- Al2VO5 (Cmcm), bands: r2scan, kelvin: 600: r²SCAN+DMFT on the frontier bands at 600 K, paramagnetic paramagnet's gap by DMFT on the frontier bands 3.0 eV, paramagnet's lasting local moment along one axis by DMFT on the frontier bands 1 μB
- NaMgP (sodium magnesium phosphide) (P4/nmm): HSE06 hybrid DFT calculated least direct gap 2.42 eV
- LiInGe2O6 (C2/c): r2SCAN meta-GGA bulk modulus 93 GPa
- Ta4N5 (tantalum nitride) (I4/m): r²SCAN+rVV10 density 13.20 g/cm³, energy above competing phases 41 meV/atom, cohesive energy 7.71 eV/atom, states at Fermi level 0.16 per eV per atom
- Ca3Ti2O7 (calcium titanium oxide) (I4/mmm): HSE06 hybrid DFT calculated least direct gap 3.89 eV, density 3.81 g/cm³ [measured: Ca3Ti2O7 (Cmc21): band gap 3.94 eV (single crystal, 300 K, optical absorption), density 3.75 g/cm³ (annealed at 1200 C)]
- CoTi4S8 (cobalt titanium sulfide) (C2/m), (31-2) slab: r2SCAN meta-GGA work function 5.20 eV
- ThRh2Si2 (thorium rhodium silicide) (I4/mmm), (105) slab: r2SCAN meta-GGA surface energy 1.69 J/m²
- RbScO2 (rubidium scandium oxide) (R-3m), (10-14) slab: r²SCAN+rVV10 surface energy 0.63 J/m²
- Bi3AsTe6 (R3m): HSE06 hybrid DFT volume 34.3 Å³ per atom
- PdSnS (palladium tin sulfide) (P213), (100) slab: r2SCAN meta-GGA ionization potential 5.13 eV
- NbRhSn intermetallic (F-43m), hydrogen interstitial (H(i)): r²SCAN+rVV10, against HSE06's band edges formation energy of interstitial H⁺ at the valence-band top 0.43 eV
- Zr8O2N (P-3m1), (0001) surface: r2SCAN meta-GGA adsorption energy of F by r2SCAN -2.839 eV
- MgGeP2 (I-42d), (110) surface: r²SCAN+rVV10 semilocal electron affinity 3.93 eV, semilocal ionisation energy 5.51 eV
- Cr5N6 (chromium nitride) (P63/mcm), neutral missing nitrogen atom (VN): r2SCAN meta-GGA energy of a vacancy of the most electronegative element 1.41 eV, change of the net moment by a vacancy 1 μB
- V7Ga intermetallic (I4/mmm): DFT (PBEsol) formation energy -0.07 eV per atom
- Ba2Pd9Sb3 (barium palladium antimonide) (C2/c), sulfur interstitial (S(i)): r2SCAN meta-GGA binding energy of one added S atom 0.37 eV, volume that one added S atom takes up 26.6 Å³, change of the cell's net moment with one S atom added 0.00 μB
- In3SbS2 (Pmn21): r²SCAN+rVV10 density 5.97 g/cm³, energy above competing phases 102 meV/atom, cohesive energy 3.24 eV/atom, states at Fermi level 0.31 per eV per atom
- LuCuO3 (Pnma): r2SCAN meta-GGA net magnetic moment 0.00 μB per atom
- HfZr2Ge2 (P4/mbm): r²SCAN+rVV10 bulk modulus 137 GPa
- Zr16AlSi7 (I422): r2SCAN meta-GGA volume 19.6 Å³ per atom
- purple plague (AuAl2) (Fm-3m), (110) surface: r2SCAN meta-GGA work function 4.63 eV
- Zr4ZnSi (P4/mcc), (112) surface: r2SCAN meta-GGA work function 3.49 eV
- Tl2Cu2SnS4 (thallium copper tin sulfide) (Ibam): r2SCAN meta-GGA calculated band gap 0.43 eV [measured: band gap 1.4 eV (powder)]
- laitakarite (Bi4Se3) (R-3m): r²SCAN+D4 density 8.22 g/cm³, energy above competing phases 6 meV/atom, states at Fermi level 0.05 per eV per atom
- HfTa2N (P4/nmm), interstitial F: r2SCAN meta-GGA volume that one added F atom takes up 5.4 Å³, change of the cell's net moment with one F atom added 0.00 μB
- Ta4VGe3 (I4/mcm), (101) surface, slab: large: BEEF-vdW, on RPBE's structures adsorption energy of N by BEEF-vdW -2.40 eV
- NbWS4 (Pm): rev-vdW-DF2 formation energy -1.01 eV per atom
- CaNd5Mg3 intermetallic (P63/mcm): r2SCAN meta-GGA (remark: 4f moments left out) net magnetic moment 0.00 μB per atom
- LiIn (Fd-3m): DFT (PBEsol) density 5.19 g/cm³, energy above competing phases 17 meV/atom, states at Fermi level 0.20 per eV per atom [measured: density 5.158 g/cm³ (single crystal, 293 K)]
- Tl2TeS4 (P21/c): DD-r²SCANH with spin-orbit coupling excess of the least direct gap over the band gap by DD-r2SCANH 0.00 eV
- CdSO4 (Cmcm): HSE06 hybrid DFT calculated least direct gap 5.33 eV, calculated band gap with spin-orbit coupling 4.99 eV, density 4.29 g/cm³, energy above competing phases -79 meV/atom [measured: CdSO4 (Pmn21): density 4.69 g/cm³ (293 K)]
- Ac6IrO12 (actinium iridium oxide) (R-3): r2SCAN meta-GGA elongation of the equilibrium shape 1, flatness of the equilibrium shape 1.01, share of the equilibrium shape on its main form of face 67 %, mean surface energy of the equilibrium shape 0.724 J/m², formation energy of a 5 nm particle -2.950 eV per atom, sphericity of the equilibrium shape 0.86